Simulation summary

| compound | symmetry | case | experiment | method | remark | top optical phonon [cm-1] |
|---|---|---|---|---|---|---|
| tetragonal NbCoSi2 | P4/nmm, #129 | - | - | HSE12s | without LO-TO splitting | 440 |
| rhombohedral RbIrF6 | R-3m, #166 | - | - | r2SCAN | without LO-TO splitting | 662 |
| orthorhombic CsRbPdF4 | Pmmm, #47 | - | - | r2SCAN | without LO-TO splitting | 514 |
| monoclinic ordered Ga0.25Al0.75As0.5P0.25Sb0.25 | Pm, #6 | +1% biaxial strain in the (001) plane | - | r2SCAN | without LO-TO splitting | 406 |
| trigonal InAl5N6 | P31m, #157 | - | - | PBEsol | without LO-TO splitting | 751 |
| cubic Ti3AlC | Pm-3m, #221 | +2.4% biaxial strain in the (001) plane, other dimensions held | - | PET-MAD-S 1.6 (machine-learned potential) | without LO-TO splitting | 660 |
| hexagonal AsSCl | P63mc, #186 | - | - | rev-vdW-DF2 | without LO-TO splitting | 344 |
| YbHgSn | P63mc | +2% biaxial strain in the (0001) plane, other dimensions held | - | PBEsol | without LO-TO splitting | 128 |
| tetragonal Zr2TiAg | P4/mmm, #123 | - | - | PBEsol | without LO-TO splitting | 248 |
| Au2ZnSnSeTe3 | Cm | - | - | MACE-MPA-0 (machine-learned potential) | without LO-TO splitting | 162 |
| L12 NbRu3 | Pm-3m, #221 | -1% uniaxial strain along [001] | - | HSE06 | without LO-TO splitting | 204 |
| anatase (TiO2) | - | - | highest zone-centre phonon = 639 cm⁻¹ (anatase, powder, Raman) | PET-OMAD-S (machine-learned potential) | without LO-TO splitting | 613 |
| cubic Rb3TeF | Pm-3m, #221 | +3% biaxial strain in the (001) plane | - | LDA | without LO-TO splitting | 232 |
| Cu3PS4 | Pmn21 | +0.8% biaxial strain in the (001) plane | unstrained Cu3PS4 (Pmn21): highest zone-centre phonon = 539 cm⁻¹ (298 K, A' mode, IR and Raman) | r2SCAN | without LO-TO splitting | 491 |
| orthorhombic Mo2BC | Amm2, #38 | - | - | PBEsol | without LO-TO splitting | 602 |
| CaPbSO6 | P312 | - | - | HISS+SOC | without LO-TO splitting | 798 |